Calculated properties

Crystal	Space group	Case	experiment	Functional	Remark	Result
Zr2CS MAX phase	P63/mmc	neutral C-on-S antisite, 32-atom cell, from the pure elements	-	r²SCAN+rVV10	doubtful: it includes the strain energy of another functional's geometry	formation energy 3.67 eV
(010) PtPdGeSi surface	P21/m, no. 11	5.4 Å thick film	-	GGA-PBE	-	work function 4.58 eV
LaLu2YO6	Pm, no. 6	-	-	LDA	-	atomic volume 13.1 Å3/atom
wurtzite CdSe	P63mc	(10-10) surface, 7.5 Å film	CdSe (P63mc): electron affinity 4.95 eV (approximate value)	rSCAN	-	electron affinity χ 4.25 eV
HfZr	P-6m2, no. 187	-	-	r²SCAN	-	electronic density of states near the Fermi level (within about 0.4 eV) 0.869 states/eV per atom
TaNbC2	C2/m, no. 12	-	-	r²SCAN+SOC	doubtful: it includes the strain energy of another functional's geometry	formation energy from the elements -0.72 eV/atom
In4AlAs5	Cm, no. 8	V_In^{×} center (site 2 of 4), 30-atom supercell	-	PW91	doubtful: the moment doesn't fit the electron count, so bands are partly filled on this k-mesh	total spin moment m_s of the cell 0.579 μ_B; maximum local spin moment 0.059 μ_B
(110) Pb2SeS surface	P4/mmm, no. 123	6.1 Å thick film	bulk PbS0.5Se0.5 (alloy, Fm-3m): band gap 0.33 eV (300 K)	GGA-PBEsol	-	calculated lowest direct band-gap energy E_dir 1.394 eV
(110) Heusler Co2MnSi surface	Fm-3m, no. 225	5.9 Å thick film	-	GGA-PBEsol	-	surface energy 2.49 J/m²
TiTaMo6	P4/mmm, no. 123	Mg_Ti center, 1/4 substitution	-	MS2	doubtful: it includes the strain energy of another functional's geometry	substitution energy 2.40 eV
full-Heusler Co2FeAl	-	-	saturation moment per atom 1.32 μB (low temperature compared to Tc, SQUID magnetometry)	LDA	-	total magnetic moment per atom 1.21 Bohr magnetons per atom
(001) NaCl-type thallium(I) bromide surface	-	13.5 Å thick film	bulk TlBr (CsCl type, Pm-3m): band gap 2.68 eV (indirect)	PBE0@PBE	-	calculated band gap 4.18 eV
alpha-ZnP2	P43212	(001) surface, 9.2 Å film	-	GGA-PBEsol	-	electron affinity χ 3.68 eV
(010) orthorhombic copper germanium selenide surface	-	11.9 Å thick film	-	r²SCAN+rVV10	doubtful: it includes the strain energy of another functional's geometry	surface energy 0.44 J/m²
Ga2Al3As2Sb3	Cm	(010) surface, 4.3 Å film	-	PW91	-	electron affinity χ 3.53 eV
(0001) hexagonal lanthana surface	-	6.2 Å thick film	-	TPSS	-	VBM depth below vacuum 5.53 eV
RuCoAl2	P4/mmm, no. 123	-	-	MACE-MPA-0 (machine-learned potential)	-	atomic volume 12.7 Å3/atom
(010) NaLaAg2Zn2 surface	Cm, no. 8	7.0 Å thick film	-	GGA-PBEsol	-	surface energy 0.89 J/m²
ZrTi5N6	C2/m, no. 12	-	-	GGA-PBE	-	electronic density of states near the Fermi level (within about 0.4 eV) 0.418 states/eV per atom
MoHfS4	P-6m2, no. 187	-	-	PBE+D3(BJ)	-	electronic density of states near the Fermi level (within about 0.4 eV) 0.154 states/eV per atom
MgGe3O4	Amm2, no. 38	-	-	rVV10	-	directionally averaged hole effective mass (harmonic mean) 1.651 mₑ; maximum phonon frequency at Γ (simulation cell) 567.3 cm^-1
In2GaAs3	I-4m2, no. 119	V_As^{×} center (next to 2 Ga and 2 In), relative to the pure elements, supercell of 30 atoms	-	LDA	-	formation energy 2.66 eV
ZnTe	F-43m	(110) surface, 6.4 Å film	ionisation energy 5.76 eV ((110) face)	LDA+U	-	VBM depth below vacuum 5.54 eV
Mg2SnSiP4	I-4	-	-	MACE-MPA-0 (machine-learned potential)	-	atomic volume 23.2 Å3/atom
AlIn3PAs2Sb	Amm2, no. 38	-	-	GGA-PBEsol	-	electronic density of states near the Fermi level (within about 0.4 eV) 0.460 states/eV per atom; ΔE_mix vs. Cmmm In4PAs2Sb and Cmmm Al4PAs2Sb 12.53 meV atom⁻¹
Rb3Cr2Cl9	P63/mmc, no. 194	Re_Cr center, 1/4 substitution	-	PET-OMat-S (machine-learned potential)	-	substitution energy 3.00 eV
GeCSi10	Cm, no. 8	-	-	GFN1-xTB (tight binding)	-	atomic volume 20.2 Å3/atom
MnNiAl2	P4/mmm, no. 123	Mn_Ni^{×} center, relative to the pure elements, supercell of 32 atoms	-	GGA-PBEsol	-	formation energy 1.14 eV
Zn4Te3Se	P-43m, no. 215	-	-	GGA-PBE	-	bulk modulus 46 GPa
yttrium oxyiodide	P4/nmm, no. 129	-	-	PBE+D3(BJ)	-	maximum phonon frequency at Γ (simulation cell) 578.8 cm^-1
(110) Sn2SiGe surface	Imm2, no. 44	8.3 Å thick hydrogen-passivated film	-	WC	-	VBM depth below vacuum 4.79 eV
(11-20) TaNbC surface	P3m1, no. 156	7.8 Å thick film	-	r²SCAN	-	electronic density of states near the Fermi level (within about 0.2 eV) 0.554 states/eV per atom